Computed values

TiSnS$_4$(110) surface (Imma), 5.0 Å thick film / DFT (LDA) / valence band maximum below the vacuum level 6.20 eV
Hg$_3$ZnSe$_2$Te$_2$(010) surface (Cm), 10.9 Å thick film / r2SCAN+rVV10 / computed E$_g$ 0.85 eV
InScO$_3$(100) surface (C2/m), 11.5 Å thick film / LAK / CBM depth below vacuum 3.85 eV
Ga$_2$SbBi (R3m) / DFT-PBE (remark: doubtful) / D(E) averaged from about 0.2 eV below to about 0.2 eV above E$_F$ 0.063 states/eV per atom
Ta$_6$CN$_5$(010) surface (Amm2), 4.6 Å thick film / DFT-PBE / D(E) averaged from about 0.2 eV below to about 0.2 eV above E$_F$ 1.028 states/eV per atom
WMoTe$_4$ (Pmma), two-dimensional (2D) nanosheet, 1 ML / DFT (LDA) / computed E$_g$ 1.10 eV
WMoSi4 (Cmmm) / DFT-PBE / B$_0$ 212 GPa
3R-MoS$_2$ (R3m) / r2SCAN+D3(BJ)-ATM (remark: doubtful) / effective mass of electrons 0.66 m_e; vs measured: MoS2 (P63/mmc): electron mass 0.85 m_e (approximate, electron-doped surface layer, density of order 1e13 cm-2, ARPES)
Ru2Rh4CoPtAl8 (I4mm) / PET-OMat-S (machine-learned potential) / B$_0$ 187 GPa
FeCoNi(100) surface (I4mm), 4.9 Å thick film / DFT-PBEsol / mean nearest-neighbour (NN) spacing 2.346 Å / geometric slab thickness excluding atomic radii 3.524 Å / shortest interatomic distance d$_{min}$ 2.269 Å
lonsdaleite-type Sn / PBE+D3 (remark: doubtful) / D(E) averaged from about 0.2 eV below to about 0.2 eV above E$_F$ 0.044 states/eV per atom
Ti2CuAl (Pmmm), neutral Cu vacancy, 32-atom cell / DFT-PBEsol / mean outward displacement of first-shell atoms from the defect site 0.024 Å / largest displacement magnitude among host-lattice atoms 0.121 Å
Ge$_4$Si$_3$C (R3m), P substitutional on Ge (PGe) (site 2 of 4), 1/16 substitution / DFT-PBEsol / D(E) averaged from about 0.4 eV below to about 0.4 eV above E$_F$ 0.139 states/eV per atom
AgCu$_5$Sn$_2$ (Amm2), Co substitutional on Cu (CoCu) (site 1 of 3), 1/20 substitution / DFT (r2SCAN) (remark: doubtful: it includes the strain energy of another functional's geometry) / substitution energy 0.70 eV
rhombohedral BiAlO$_3$ (R3c) / DFT-PBEsol / lattice parameter a 5.363 Å / c-axis lattice parameter 13.26 Å / mass density 8.565 g cm⁻³ / mean nearest-neighbour (NN) spacing 1.972 Å / shortest interatomic distance d$_{min}$ 1.881 Å; vs measured: a = 5.375, c = 13.391 Å (powder), density 8.201 g/cm³ (perovskite, from unit-cell volume)
NbW$_2$(100) surface (I4/mmm), 6.4 Å thick film / DFT-PBEsol / work function φ 4.32 eV
Ga$_5$P$_2$As$_3$(11$\bar{2}$0) surface (R3m), 8.0 Å thick film / PBE+D3 / CBM depth below vacuum 3.80 eV
CuTiO$_2$(11$\bar{2}$0) surface (R$\bar{3}$m), 4.4 Å thick film / DFT-PBE / E$_{surf}$ 0.97 J m⁻²
B3 AlP(110) surface, 17.4 Å thick film / DFT (r2SCAN) / mean nearest-neighbour (NN) spacing 2.353 Å / geometric slab thickness excluding atomic radii 15.84 Å / shortest interatomic distance d$_{min}$ 2.314 Å
Ge$_3$C(11$\bar{2}$0) surface (P$\bar{6}$m2), 5.4 Å thick film / DFT-PBEsol / computed E$_g$ 0.00 eV
ScAlO$_3$ (R$\bar{3}$) / DFT (r2SCAN) / computed E$_g$ 4.99 eV
Pd$_5$Cu$_2$ (C2/m) / DFT-PBE / D(E) averaged from about 0.2 eV below to about 0.2 eV above E$_F$ 1.255 states/eV per atom
beta-TaNO(001) surface (P2$_1$/c), 10.2 Å thick film / DFT-PBEsol / computed E$_g$ 1.76 eV; vs measured: bulk TaNO (P21/c): band gap 2.5 eV
AlN (F-43m) / DFT-PBE / Voigt-Reuss-Hill Poisson ratio ν$_{VRH}$ 0.242 / longitudinal sound speed in the polycrystalline material 10.55 km/s / aggregate shear-wave velocity V$_S$ 6.153 km/s / Debye temperature (elastic) 923.4 K; vs measured: AlN (P63mc): Poisson's ratio 0.25 (ceramic, hot-pressed), transverse speed of sound 6360 m/s; AlN (hexagonal, P63mc): Debye temperature 950 K (from elastic constants, from polycrystalline elastic constants); AlN (wurtzite, P63mc): longitudinal speed of sound 10127 m/s
Cd$_2$Zn$_3$Se$_2$Te$_3$ (R3m) / Stillinger-Weber (force field) / elastic constant C$_{44}$ 24.43 GPa
MoSSe (P$\bar{3}$m1), two-dimensional (2D) nanosheet, 1 ML / DFT (r2SCAN) (remark: doubtful: it includes the strain energy of another functional's geometry) / enthalpy of formation -0.86 eV per atom
NbCrN (P4/nmm) / rSCAN / D(E) averaged from about 0.4 eV below to about 0.4 eV above E$_F$ 0.366 states/eV per atom
Pd$_2$HgCoO$_4$ (C2/m) / DFT (LDA) / enthalpy of formation -0.69 eV per atom
MoSTe (P$\bar{3}$m1), two-dimensional (2D) nanosheet, N = 3 layers / DFT (LDA) / cleavage energy 0.23 J m⁻²
ZnCd3Se4 (I-42m) / PBE+D3(BJ) (remark: doubtful: the cell and its end members may not have kept one structure) / mixing enthalpy with respect to P4/nmm ZnSe and P4/nmm CdSe 17.13 meV atom⁻¹
CaNiH$_3$ (R$\bar{3}$m), Ti substitutional on Ca (TiCa), 1/7 substitution / DFT-PBEsol / D(E) averaged from about 0.4 eV below to about 0.4 eV above E$_F$ 0.215 states/eV per atom / near-E$_F$ spin polarization 13.88 %
NiAs$_2$O$_6$ (P$\bar{3}$1m) / DFT-PBE / lattice parameter a 4.851 Å / c-axis lattice parameter 4.482 Å / mass density 5.536 g cm⁻³ / mean nearest-neighbour (NN) spacing 1.893 Å / shortest interatomic distance d$_{min}$ 1.863 Å; vs measured: a = 4.758, c = 4.435 Å (neutron powder diffraction)